Simulation summary

1. NaTl3Br4 (Cmmm): PBEsol direction-averaged optical dielectric constant 4.786, mean long-wavelength refractive index 2.188
2. Pd2PtTi (P4/mmm, tetragonal), on the lattice of HfPtPd2: PBEsol basal-plane ρλ 35.81 10⁻¹⁶ Ω m², ρ × λ parallel to the c axis 45.15 10⁻¹⁶ Ω m²
3. SbSBr (C2/m, monoclinic): LDA cell volume per atom 25.2 Å³/atom; vs experiment: SbSBr (Pnma): volume = 26.01 Å³/atom (diffraction)
4. Sc2Ti2SiGe (Imma): r²SCAN avg. distance from Ge to its 9 NNs 2.781 angstrom
5. Sn2VS3Se3 (R3, rhombohedral), +2.4% biaxial strain in the (0001) plane, other dimensions held: r2SCAN+D3(BJ) density of states within about 0.2 eV of the Fermi energy 0.285 states/eV per atom, strain energy 12.45 meV per atom, average in-plane stress (tensile positive) 3.409 GPa
6. IrRhZnGa (F-43m), +3% biaxial strain in the (110) plane: MACE-MPA-0 (machine-learned potential) (remark: without LO-TO splitting) ω_max(Γ) 195 cm^-1
7. double perovskite LuBa2SbO6: r2SCAN+D3(BJ) calculated lowest direct bandgap 4.508 eV
8. La2TaNbS8 (C2): PET-MAD-S 1.6 (machine-learned potential) incompressibility 69 GPa
9. Cs3RbTe2 (P-4m2), at 0.5 GPa: HSEsol calculated lowest direct bandgap 2.557 eV
10. dehydroxylated pyrophyllite (Al2Si4O11) (P-1, triclinic), +1.5% uniaxial strain along [010], other dimensions held: r2SCAN+D3(BJ) lowest optical phonon frequency at Γ (imaginary shown as negative) 93.71 cm^-1
11. Ti2GeO6 (P-31m, trigonal): PBEsol incompressibility 235 GPa
12. Pb2Co (I4/mcm, tetragonal): LDA ΔEf 0.22 eV/atom
13. Ga5AsSb4 (Cm): mBEEF (remark: doubtful: it includes the strain energy of another functional's geometry) ΔEf -0.24 eV/atom
14. Cd2Al4Ca3 (P-62m, hexagonal): PBEsol+SOC (remark: doubtful) density of states within about 0.2 eV of the Fermi energy 0.453 states/eV per atom
15. MgLiRbS2 (I-4m2, tetragonal): TM calculated lowest direct bandgap 3.671 eV
16. WTi4C4 (I4/m, tetragonal): PET-OMat-S (machine-learned potential) elastic tensor component C44 134.3 GPa, Voigt-Reuss-Hill Poisson ratio ν_VRH 0.229, longitudinal wave speed cL in a polycrystal 7.819 km s⁻¹, transverse sound velocity vt of the polycrystalline aggregate 4.634 km s⁻¹, θD from elastic constants 682.6 K
17. W3Te4 (P63/m), +3% uniaxial strain along [1-100]: PET-OMat-S (machine-learned potential) lowest optical phonon frequency at Γ (imaginary shown as negative) 42.13 cm^-1
18. In3Co2Nb3 (P-62m, hexagonal): HSE06 density of states within about 0.2 eV of the Fermi energy 0.316 states/eV per atom, spin polarization P close to the Fermi level 27.26 %, max. atomic spin moment ms 1.616 μ_B
19. Al7Ru (P-1, triclinic): PBEsol bulk resistivity at room temperature 32.2 μΩ·cm
20. Ta2MgC (R3m, rhombohedral): WC density of states within about 0.2 eV of the Fermi energy 0.400 states/eV per atom, mean Fermi velocity ⟨vF⟩ 2.944 10⁵ m/s
21. beta-LiAl (Fd-3m), +0.75% biaxial strain in the (110) plane: PBEsol cell volume per atom 16.0 Å³/atom
22. ordered MgSe0.4Te0.6 (I-4m2, tetragonal), +1.6% uniaxial strain along [001]: TM cell volume per atom 30.1 Å³/atom
23. Y2PtCu (Amm2): PBEsol cell volume per atom 21.2 Å³/atom
24. Cd5MgS3Se3 (P3m1, trigonal): PBEsol electron effective mass m* 0.11 m_e
25. Ag2CdSiTe4 (I-42m), on the lattice of Ag2CdGeTe4: SCAN+rVV10 calculated lowest direct bandgap 0.434 eV
26. TaInO4 (C2/m, monoclinic): r²SCAN lowest optical phonon frequency at Γ (imaginary shown as negative) 69.04 cm^-1, mean phonon thermal conductivity κph at a temperature of 300 K 6.851 W m⁻¹ K⁻¹, directionally averaged lattice thermal conductivity at room temperature without isotope scattering 6.855 W m⁻¹ K⁻¹
27. Zn7S3SeTe3 (R3m, rhombohedral): HSE06 calculated lowest direct bandgap 1.231 eV, hole conductivity effective mass (directional harmonic mean) 0.321 m_e
28. AlSr (Cmcm, orthorhombic): PBEsol cell volume per atom 32.5 Å³/atom
29. Ga2Al2ScN5 (R3m, rhombohedral): PBEsol θD from elastic constants 586.8 K
30. YLu3S8 (P1), on the lattice of YSc3S8: optPBE-vdW calculated electronic band gap 1.80 eV
31. Sc2Rh2Zn (Immm): MACE-MPA-0 (machine-learned potential) VRH shear modulus G 30.70 GPa, E_Hill 83.99 GPa, Voigt-Reuss-Hill Poisson ratio ν_VRH 0.368, longitudinal wave speed cL in a polycrystal 4.668 km s⁻¹, transverse sound velocity vt of the polycrystalline aggregate 2.134 km s⁻¹, θD from elastic constants 274.3 K
32. AgNi4 (C2/m, monoclinic): HSE06 cell volume per atom 12.8 Å³/atom